Calculated properties

Task: estimate the PBE result for MnGd2C2Br (Amm2).
Answer: mean atomic volume 18 Å3/atom

Task: estimate the r2SCAN+rVV10 result for CuAg2TlTe2 (C2/m).
Answer: mean atomic volume 25 Å3/atom

Q: What does r2SCAN+rVV10 give for InZn2AgTe4 (I-42m)?
A: The mean atomic volume is 31 Å3/atom.

Q: What does r2SCAN+U give for double perovskite MnCoNd2O6?
A: The mean atomic volume is 12 Å3/atom.

Q: What does r2SCAN+U give for Na2CoMn3O8 (C2/m)?
A: The mean atomic volume is 11 Å3/atom.

Q: What does r²SCAN give for Co5Lu2B4 (Fmmm)?
A: The mean atomic volume is 11 Å3/atom.

Q: What does r2SCAN+U give for VCdO3 (Pnma)?
A: The mean atomic volume is 13 Å3/atom.
As measured, it has a volume of 13.39 Å³/atom (diffraction).

Q: What does PBE give for BiNaK2 (P63/mmc)?
A: The mean atomic volume is 41 Å3/atom.

Q: What does r²SCAN give for Zn2PdLu (Fm-3m)?
A: The mean atomic volume is 16 Å3/atom.

Q: What does r2SCAN+U give for CrRbO2 (P63/mmc)?
A: The mean atomic volume is 13 Å3/atom.

Q: What does r2SCAN+rVV10 give for YPtSi (Pnma)?
A: The mean atomic volume is 18 Å3/atom.

Q: What does r2SCAN+D4 give for As4OS3·H2O (P1)?
A: The mean atomic volume is 20 Å3/atom.